crystal, space group, system, functional, remark, atomic volume [Å^3/atom], observed
InSeS, C2/m, -, r2SCAN+D3(BJ), -, 23.3, -
Ba2Ag4InGe3, P-4m2, -, MS-B86bl, -, 23.8, -
RhBiSe, P213, (111)-plane biaxial strain: +1%, GGA-PBEsol, -, 20.9, -
RbInI4O12, C2, -, r²SCAN, -, 17.2, -
Lu2GaSi2, Immm, -, PET-OMat-S (machine-learned potential), -, 19.3, -
Sr2FeNbO6, C2/m, -, SevenNet-0 (machine-learned potential), not the ground state, 13.0, -
Mg4HgPbSe4Te2, Cm, (010)-plane biaxial strain: +3%, GGA-PBEsol, -, 31.0, -
Nb8Mn, I4/mmm, -, r²SCAN, -, 17.2, -
hexagonal WC, P-6m2, -0.75% biaxial strain in the (11-20) plane, MS-PBEl, -, 10.3, "unstrained WC (P-6m2): volume 10.38 Å³/atom (300 K, diffraction)"
Ni2MnSb, P4/mmm, -, PET-OMat-S (machine-learned potential), -, 14.4, Ni2MnSb (Fm-3m): volume 13.50 Å³/atom (diffraction)
AuIn2, Pnma, +1% biaxial strain in the (010) plane, PET-MAD-S 1.6 (machine-learned potential), -, 22.7, unstrained AuIn2 (Fm-3m): volume 22.91 Å³/atom (diffraction)
fcc Ir, -, (110)-plane biaxial strain: -1.5%, r²SCAN, -, 14.0, unstrained Ir (Fm-3m): volume 14.15 Å³/atom (diffraction)
FeB4, Pnnm, -, OFR2, -, 7.1, volume 7.28 Å³/atom (diffraction)
MnFe4Co15, P4/mmm, -, r²SCAN, -, 11.2, -
rock-salt VN, Fm-3m, -, r²SCAN, -, 8.7, "volume 8.82 Å³/atom (293 K, diffraction)"
CuFeBr2I2, P1, -, GGA-PBEsol, -, 31.3, -
V2Ir, Fd-3m, -, BEEF-vdW, -, 13.5, -
TiTa3Si2C6, P3m1, -, GGA-PBEsol, -, 12.6, -
HfZr2SiC4, P3m1, at 10 GPa, SevenNet-l3i5 (machine-learned potential), -, 14.2, -
NbV3Rh12, Im-3m, -, GGA-PBEsol, -, 13.6, -
SnSi7C2, Imm2, -, PET-OMat-S (machine-learned potential), -, 15.9, -
Ag4SnBi, F-43m, -, GGA-PBEsol, -, 20.4, -
Ru3RhCo6, P3m1, uniaxial [1-100] strain of +3%, r²SCAN, doubtful, 12.2, -
Cr2GaC MAX phase, -, (0001)-plane biaxial strain: -3%, GGA-PBEsol, -, 10.3, -